Calculated properties

According to HSE06@PBE, AlBN2 (Pm) (-1.2% biaxial strain in the (001) plane) has a calculated band gap of 2.59 eV.
At the DFT-HSE06 level, ordered Sn₀.₅Ge₀.₅Se (Pmn2₁) (+1.6% biaxial strain in the (010) plane) shows a calculated band gap of 1.06 eV.
At the LAK level, Cd₄Zn₂SSe₅ (P3m1) (-1% biaxial strain in the (0001) plane) shows a calculated band gap of 1.50 eV.
According to DFT-PBE, HfB12 (Fm-3m) has a calculated band gap of 0.00 eV.
According to DFT-PBE, ordered Mg₀.₂Zn₀.₈S₀.₆Se₀.₄ (R3m) has a calculated band gap of 1.66 eV.
According to DFT-HSE06, ordered Ta₀.₅Nb₀.₅WS₂Se₂ (P-6m2) has a calculated band gap of 0.00 eV.
According to PBE0@PBE, BeCdSeTe (P3m1) has a calculated band gap of 2.81 eV.
According to HSE06@PBE, ZrPtP₂Br₂ (Pm) has a calculated band gap of 0.40 eV.
According to revPBE, Li2CdPb (Fm-3m) (on the lattice of Li2MgPb) has a calculated band gap of 0.00 eV.
Experimentally, BaZr0.5Ti0.5O3 (alloy, Pm-3m) has a band gap of 3.3 eV (diffuse reflectance). According to DFT-PBE, ordered BaZr₀.₅Ti₀.₅O₃ (Fm-3m) has a calculated band gap of 2.34 eV.
At the PBE0@PBE level, ordered W₀.₅Mo₀.₅O₃ (P4cc) (-2.25% biaxial strain in the (001) plane) shows a calculated band gap of 3.26 eV.
According to HSE06@PBE, ordered W₀.₅Mo₀.₅S₁.₇₅Se₀.₂₅ (Pm) (-1.6% biaxial strain in the (001) plane) has a calculated band gap of 1.45 eV.
At the GFN1-xTB (tight binding) level, a 2D sheet of ordered W₀.₅Mo₀.₅Se₂ (+1.5% uniaxial strain in its plane, at right angles to a shortest lattice vector) shows a calculated band gap of 1.56 eV.
According to PBE0, Cd₃SeTe₂ (Cm) (Cm order with 44% unlike pairs) has a calculated band gap of 1.84 eV.
At the DFT-PBE level, HfZrTiN3 (I4mm) (+2.25% biaxial strain in the (100) plane) shows a calculated band gap of 0.00 eV.
Experiment gives unstrained LaAlO3 (perovskite) a band gap of 5.6 eV (d-state bandgap). According to HSE06@PBE, cubic LaAlO₃ (+1.5% biaxial strain in the (001) plane, other dimensions held) has a calculated band gap of 4.96 eV.
According to DFT-HSE06, TiSn2S3Se3 (P3m1) (-2.25% biaxial strain in the (0001) plane, other dimensions held) has a calculated band gap of 0.63 eV.
According to DFT-PBEsol, La₂RuAlO₆ (P4/mmm) (at 9 GPa) has a calculated band gap of 0.00 eV.
According to DFT (LDA), ordered Mg₀.₁₂₅Zn₀.₈₇₅O (Pm) (-1.6% uniaxial strain along [010]) has a calculated band gap of 1.02 eV.
At the MS2 level, B2 TaRu shows a calculated band gap of 0.00 eV.
According to DFT-PBE, LuScO₃ (P3m1) has a calculated band gap of 3.76 eV.
At the HSE06@PBE level, ordered KCl₀.₇₅Br₀.₂₅ (Pmmm) shows a calculated band gap of 6.02 eV.
According to rev-vdW-DF2, FeSe (Pnma) has a calculated band gap of 0.00 eV.
At the rev-vdW-DF2 level, ordered W₀.₂₅Mo₀.₇₅Te₂ (P-6m2) shows a calculated band gap of 0.71 eV.
At the DFT-PBEsol level, ordered In₀.₄Ga₀.₆P₀.₄As₀.₆ (Imm2) shows a calculated band gap of 0.27 eV.
According to r2SCAN+rVV10, TiSnS₄ (P-3m1) has a calculated band gap of 0.60 eV.
According to DFT-PBE, LuFeC₂ (Amm2) has a calculated band gap of 0.00 eV.
According to DFT-PBE, BaZrP2O8 (P-3m1) has a calculated band gap of 4.02 eV.
According to HSEsol, LaBiAl2O6 (I-42m) has a calculated band gap of 3.61 eV.
At the HSE06@PBE level, Al₇N₂P₃As₂ (Cm) (at 6 GPa) shows a calculated band gap of 1.51 eV.
According to HSE06@PBE, ordered CdS₀.₅Te₀.₅ (P-4m2) has a calculated band gap of 1.14 eV.
At the revTPSS level, CoAg (P3m1) shows a calculated band gap of 0.00 eV.